| Crystal | Space group | System | Method | Remark | Mean atomic volume [Å³/atom] | expt. |
|---|---|---|---|---|---|---|
| NbOSe | Cmmm | - | WC | - | 16.5 | - |
| InNi₆As | P4/mmm | +1.2% biaxial strain parallel to (100) | MACE-MPA-0 (machine-learned potential) | - | 12.4 | - |
| GaCuSTe | R3m | - | PET-MAD-S 1.6 (machine-learned potential) | - | 22.9 | - |
| Sc₂InN₃ | Immm | - | PET-OMat-S (machine-learned potential) | - | 12.0 | - |
| Ti₄Hf₃N₇ | R-3m | - | PBE | - | 10.5 | - |
| TaNbO5 | I4mm | - | CHGNet 0.3.0 (machine-learned potential) | - | 19.4 | - |
| CuNi | Fdd2 | - | MACE-MPA-0 (machine-learned potential) | - | 11.4 | - |
| eta-Cu2In | P63/mmc | - | PBEsol | - | 14.7 | - |
| FeIrPt2 | Fm-3m | - | SevenNet-0 (machine-learned potential) | - | 14.6 | - |
| PtNi7Ge7Si | Cm | - | SevenNet-0 (machine-learned potential) | - | 13.8 | - |
| cubic TaBiBa₂O₆ | - | - | PBE | - | 16.3 | - |
| CuSbTe2 | R-3m | - | PBEsol+SOC | - | 24.6 | - |
| MnRb₂F₄ | I4/mmm | - | SevenNet-0+D3(BJ) (machine-learned potential) | - | 18.2 | - |
| Fe2Co3Pt3 | P-4m2 | - | PBE | - | 13.1 | - |
| Ga₂S₂Te | I4₁md | - | MACE-MPA-0 (machine-learned potential) | - | 27.3 | - |
| ordered W₀.₅Mo₀.₅ | Cmmm | -3.6% biaxial strain parallel to (001) | PBE | - | 15.4 | - |
| fcc Ta | - | - | rSCAN | - | 18.6 | Ta (P-421m): volume 18.34 Å³/atom (diffraction) |
| SnGe₂S₃ | Cm | - | PBE | - | 24.2 | - |
| Pt2GeSi2 | I4/mmm | - | MACE-MPA-0 (machine-learned potential) | doubtful: it relaxed to a cell whose proportions differ from the given one's by over 8% | 16.7 | - |
| Ru₃Lu₂Si₅ | Ibam | - | revPBE | - | 16.2 | Ru3Lu2Si5 (P4/mnc): volume 15.69 Å³/atom (diffraction) |
| Fe₄CaSb₁₂ | Im-3 | - | PBE | - | 22.9 | - |
| Cu₂CaSr₂Bi₂O₈ | I4/mmm | P = 1.5 GPa | PBE+D3(BJ) | - | 14.1 | - |
| β′-CdAg | - | - | PBEsol | - | 17.8 | volume 18.46 Å³/atom (diffraction) |
| ordered Si₀.₅Ge₀.₅ | Ama2 | +1.6% uniaxial deformation along [100] | r²SCAN | - | 21.5 | - |
| TiMg₄SiO₈ | P3m1 | - | PBEsol | - | 10.9 | - |
| HfZr3O8 | I-42m | - | PBE | - | 11.5 | - |
| In2PAs | P-4m2 | +0.5% biaxial strain in the (001) plane | GFN1-xTB (tight binding) | - | 27.3 | - |
| AgCu4NiSn2 | Pm | +1.6% biaxial strain in the (010) plane | r²SCAN | - | 14.8 | - |
| Nb₂CP MAX phase | - | - | PBEsol | - | 13.3 | - |
| CsCl-type AgY | - | - | optB88-vdW | - | 24.0 | volume 23.70 Å³/atom (diffraction) |
| ordered Zr₀.₇₅Ti₀.₂₅O₂ | Pmm2 | - | MACE-MPA-0 (machine-learned potential) | - | 11.5 | - |
| Zr₂CSn MAX phase | - | -0.8% uniaxial deformation along [11-20] | r²SCAN | - | 18.0 | - |